DFT results

Task: estimate the r²SCANh result for α-PbO2-type SnO2 [Pbcn].
Answer: average volume per atom 11.7 Å³ per atom
When SnO2 (P42/mnm) is measured, the volume is 11.92 Å³/atom (diffraction).

Task: estimate the a learned potential, harmonic, on a structure that the potential relaxed and DFT didn't result for In4PS3 [I4/mmm].
Answer: MLIP-predicted lowest ω_opt(Γ) (< 0 if imaginary) 64 1/cm, ω_max(Γ) (MLIP, no LO-TO splitting) 272 1/cm, MLIP-predicted frequency of the softest cell-doubling mode (negative for an unstable mode) -63 1/cm, largest imaginary phonon frequency from a machine-learning potential (given as negative, 0 if none) -63 1/cm and maximum phonon frequency (machine-learning potential) 272 1/cm

Q: What does MPB, on r²SCAN+rVV10 with the gap of HSE06 give for AgMg2InSe4 [I-42m]?
A: The smallest centre-to-centre separation of a waveguide pair at λ = 1550 nm is 1781 nm.

Q: What does DFT-PBEsol give for La2ZnSnBi3 [P-4m2]?
A: The bulk modulus B_0 is 56 GPa.

Task: estimate the DFT-PBEsol result for ilmenite-type zinc metatitanate (temperature: 300).
Answer: largest principal value of the PBEsol BTE lattice thermal conductivity tensor at 300 K 5.91 W m-1 K-1, κ_l,avg (300 K, isotopically pure, BTE, PBEsol) 5.60 W m-1 K-1, proportion of heat-carrying phonon scattering caused by 4-phonon interactions at 300 K (Peierls-Boltzmann equation, DFT-PBEsol) 11.3 %, MFP above which phonons contribute half of κ_L at 300 K from the Boltzmann transport equation with PBEsol 31.7 nm, κ_L along a at 300 K (PBEsol, phonon BTE) 5.91 W m-1 K-1 and BTE-calculated LTC parallel to the b axis at 300 K using the PBEsol functional 5.91 W m-1 K-1

Q: What does hybrid DFT (HSE06) give for SrCd2O3 [Immm]?
A: The magnetization M is 0.00 μ_B/atom.

Q: What does r²SCAN+rVV10 give for Pb3SnTe4 [P4/mmm]?
A: The magnetization M is 0.00 μ_B/atom.

Task: estimate the DFT (r2SCAN) result for YCrB4 [Pbam] (spin-restricted).
Answer: calculated energy gap 0.24 eV
Measurements on YCrB4 (Pbam) find a band gap of 0.17 eV.

Q: What does r²SCAN+rVV10 give for TmAgTe2 [P-3m1]?
A: The density is 7.99 g/cc and the E_compound − E_competing phases is 5 meV per atom.
In the lab, TmAgTe2 (trigonal, CuScS2 type, P3m1) shows a density of 7.93 g/cm³ (X-ray).

Q: What does r²SCAN+rVV10 give for the (110) surface of AgCuAl2Te2Se2 [C2]?
A: The specific surface energy is 0.43 J/m^2.

Q: What does DFT (r2SCAN) give for CaTi(BO3)2 [R-3]?
A: The BTE-calculated LTC along the a axis at 300 K using r2SCAN is 9.96 W m-1 K-1, the lattice thermal conductivity along the b axis at 300 K (BTE, r2SCAN) is 9.96 W m-1 K-1, the c-axis phonon thermal conductivity κ_ph at T = 300 K (Boltzmann transport equation, r²SCAN meta-GGA) is 5.91 W m-1 K-1, the phonon mean-free-path at a normalised accumulated thermal conductivity of 0.5 at 300 K (Peierls–Boltzmann equation, r²SCAN) is 22.4 nm, the Tr(κ_L)/3 of the isotopically pure material at 300 K (BTE, r2SCAN functional) is 8.73 W m-1 K-1 and the four-phonon scattering fraction for heat-carrying modes at 300 K from the Boltzmann transport equation with r2SCAN is 4.8 %.

Q: What does DFT (r2SCAN) give for the spinel manganese thiochromite(100) surface [Fd-3m] (remark: may be polar)?
A: The specific surface energy is 0.86 J/m^2.

Task: estimate the DFT (r2SCAN) result for the Y2Mo3Si4(100) surface [P21/c].
Answer: work function φ 4.12 eV

Q: What does r²SCAN+rVV10 give for wurtzite beryllia?
A: The magnetization M is 0.00 μ_B/atom.

Q: What does DFT (r2SCAN) give for V2B3 [Cmcm]?
A: The average volume per atom is 8.2 Å³ per atom.
In experiments on V2B3 (Cmcm), the volume is 8.41 Å³/atom (diffraction).

Task: estimate the hybrid DFT (HSE06) result for K2MnS2 [Ibam].
Answer: calculated E_g^dir 3.78 eV

Task: estimate the vdW-DF-cx result for TaNbSe [P4/nmm].
Answer: density 10.65 g/cc, E_compound − E_competing phases -6 meV per atom and DOS at the Fermi level 0.54 per eV per atom

Q: What does AMSET without the carriers' screening of phonons (r²SCAN's bands fitted to HSE06's, with spin-orbit coupling) give for KLiZnO2 [C2/m]?
A: The polar optical phonon (POP) fraction of intrinsic electron scattering at 600 K is 99 %, the AMSET n-type PF_best/PF_worst at 600 K and the optimal doping for the best axis is 1.3, the peak n-type thermoelectric power factor S²σ at 600 K along the most favorable axis, from AMSET is 1.7 μW/(cm K²), the σ (AMSET, n_e = 10¹⁹ cm⁻³, T = 600 K) is 15 S/cm and the AMSET carrier mobility at an n-type doping level of 10¹⁹ cm⁻³ and T = 600 K is 9 cm2/V·s.

Task: estimate the phonons at Γ and the response to a field (r²SCAN+rVV10) result for scheelite hafnium germanate.
Answer: DC dielectric constant specified in the AMSET settings 16.1 and effective polar optical phonon energy ħω_po 70 meV

Task: estimate the Ziman's formula (on r²SCAN's electron-phonon coupling, with PBEsol's spin-orbit correction) result for YAuIn2 [I4/mmm].
Answer: d ln ρ_e-ph/dT at T = 300 K (r2SCAN, SOC-corrected where applicable) 0.343 % per K

Q: What does r²SCAN+rVV10 give for ScPtBi [F-43m]?
A: The average volume per atom is 22.5 Å³ per atom.

Q: What does perturbation theory (r²SCAN) give for BaMg2P2 [P-3m1]?
A: The high-frequency dielectric constant ε_∞ used in the AMSET calculation is 7.2.

Q: What does DFT (r2SCAN) give for LaPd2Ga3 [P6/mmm]?
A: The calculated energy gap is 0.00 eV.

Task: estimate the AMSET (on r²SCAN's bands) result for Ba6BiP3 [Pmn21] (wavelength: 355, thickness: 2000, diameter: 50, bias: 3, gap: HSE06, bands: semilocal).
Answer: electron mobility in the photodiode 45.3 cm2/V·s and hole drift mobility in the photodiode 0.5 cm2/V·s